CsBr2Cl5(1-11) slab (P-1); r2SCAN+rVV10; surface energy: 0.15 J/m2
AlCrMoO6 (P4_2nm); r2SCAN+U; bulk modulus: 229 GPa
orthorhombic GeS (Pnma); r²SCAN; bulk modulus: 23 GPa; vs expt.: bulk modulus = 40.7 GPa (alpha-SnS type)
Al2VO5 (C2/c); HSE06, on the structure from r2SCAN; electronic permittivity: 4.25
Tl4CdNb2O8 (P-1); r2SCAN with independent particles and HSE06's gap, where absorption reaches 1 per μm; photon energy at which absorption reaches 1 per μm: 3.55 eV
Ti2BeB3 (Imm2); r²SCAN; shear modulus: 223 GPa; Young's modulus: 500 GPa
Ba2GeTe (Cmcm); r2SCAN+rVV10; bulk modulus: 30 GPa
Be2SiC2 (P-4m2); r²SCAN; volume: 8.1 Å³/atom
Mg2Hg2Te3I2 (P-4m2); HSE; computed band gap: 0.92 eV
BiCu2O4 (I4_1/a); Meep, on r2SCAN+U with the gap of HSE06; wire-grid extinction ratio at 193 nm: 46.7 dB; wire-grid transmittance at 193 nm: 27 %
Si2ON2 (Cmc2_1); r²SCAN; volume: 11.8 Å³/atom; vs expt.: volume = 11.76 Å³/atom (diffraction)
Cu4Te5Se (Pmmn); r²SCAN; density: 6.72 g/cm³; energy above competing phases: 84 meV/atom; cohesive energy: 2.96 eV/atom; states at Fermi level: 0.58 per eV per atom